Crystal  Space group  System  Theory  Remark  Result  experiment
(001) DySiTi surface  P4/nmm  -  RPBE  on (001), next to Dy, Si and Ti  dissociative chemisorption energy of N$_{2}$ with fragments on neighbouring sites at the RPBE level -1.12 eV  -
BaF$_{6}$Pb  R-3m  -  HSE06  -  calculated band gap 5.52 eV  -
AgGaMg$_{2}$S$_{4}$  Pmn2$_{1}$  -  HSE06  -  average volume per atom 22.3 Å3/atom  -
Cs16SF15  Fm-3m  (111) surface  r2SCAN  perhaps lowered by a distortion  surface energy γ 0.20 J/m^2  -
Rb₂LiTlCl₆ (rubidium lithium thallium chloride)  No. 225  -  r²SCAN+rVV10  -  net magnetic moment μ 0.00 Bohr magnetons per atom  -
cubic Ge$_{2}$In$_{2}$O$_{7}$  -  -  r2SCAN  -  net magnetic moment μ 0.00 Bohr magnetons per atom  -
AlGaO$_{2}$  Ima2  -  r2SCAN  -  net magnetic moment μ 0.00 Bohr magnetons per atom  -
klockmannite CuSe  P6$_{3}$/mmc  -  r2SCAN  -  average volume per atom 19.9 Å3/atom  volume = 19.31 Å³/atom (diffraction)
Bi$_{2}$OSr$_{3}$  Cmcm  -  r²SCAN+rVV10, with faces that a learned potential relaxed and DFT didn't  -  E$_{form}$ of a 5 nm particle from MLFF-relaxed slabs not re-relaxed in DFT -1.517 eV/atom  -
(0001) 1T-CS$_{2}$Ta$_{2}$ surface  -  -  vdW-DF-cx  -  electron work function 5.51 eV  -
NbSe$_{2}$  P6$_{3}$/mmc  -  vdW-DF-cx  -  net magnetic moment μ 0.00 Bohr magnetons per atom  -
AsNb$_{16}$O$_{80}$V$_{15}$  Cm  -  r2SCAN  -  net magnetic moment μ 0.00 Bohr magnetons per atom  -